Computed values

AlTaS$_{4}$ (P-6m2)
functional: LDA
electronic density of states near the Fermi level (within about 0.4 eV): 0.605 states/eV per atom

W$_{3}$MoTe$_{8}$ (Pm)
functional: LDA
electronic density of states near the Fermi level (within about 0.4 eV): 0.306 states/eV per atom

NiSi (Pmmn)
functional: LAK
DOS at the Fermi level: 0.251 states/eV per atom
mean carrier speed at the Fermi energy: 6.141 10⁵ m/s

Ag$_{3}$Cu$_{2}$PdSn$_{2}$ (R3m)
functional: PBE
calculated electronic band gap: 0.0 eV

zinc-blende ZnS
functional: PBE
V/N: 20 A^3/atom
measured: volume 20.51 Å³/atom (diffraction)

Hf$_{3}$CN$_{2}$ (Cmcm)
functional: PET-OMat-S (machine-learned potential)
V/N: 12 A^3/atom

TaVO$_{5}$ (P2/m), 20 GPa
functional: BLYP
calculated E$_{g}$ (direct): 0.991 eV

IrRh$_{2}$ (P-3m1), biaxially strained by -1.6% in the (0001) plane
functional: PBE
unit-cell edge length a: 2.675 angstrom
c: 6.729 angstrom
mass density: 15.84 g/cc
mean NN distance: 2.675 angstrom
minimum distance from Ir to its nearest neighbors: 2.675 angstrom
longest Ir–neighbour distance in the first coordination sphere: 2.718 angstrom

PtGe2 (Pnnm)
functional: RPBE
remark: doubtful: it includes the strain energy of another functional's geometry
enthalpy of formation: -0.3 eV atom⁻¹

PtCo$_{3}$Si$_{4}$ (R3)
functional: AM05
remark: doubtful: it includes the strain energy of another functional's geometry
enthalpy of formation: -0.6 eV atom⁻¹

PdIrSi (P-62m)
functional: PET-OMat-S (machine-learned potential)
elastic stiffness constant C$_{44}$: 89.33 GPa
isotropic Poisson ratio (VRH): 0.392
longitudinal sound speed in the polycrystalline material: 4.702 km/s
v$_{t}$ (polycrystal): 1.981 km/s
Debye temperature from elastic wave velocities: 273.8 K

TaWC2 (P4/mmm)
functional: r²SCAN
V/N: 11 A^3/atom

BiSbS$_{3}$, nanosheet
functional: PBE
E$_{vac}$ − E$_{VBM}$: 6.2 eV

W$_{2}$MoO$_{9}$ (Cmmm), [010]–[100] shear strain: +1.12%
functional: PET-OMAD-S (machine-learned potential)
total energy per atom referenced to zero strain: 0.819 meV atom⁻¹
τ: 1.544 GPa

RbCuScN$_{2}$ (P-4m2)
functional: SevenNet-l3i5 (machine-learned potential)
V/N: 19 A^3/atom

HfTa2ZrSi4 (Pmm2), +3% biaxial strain in the (001) plane
functional: r²SCAN
longest Hf–neighbour distance in the first coordination sphere: 3.132 angstrom
strain perpendicular to the (001) plane: -3.487 %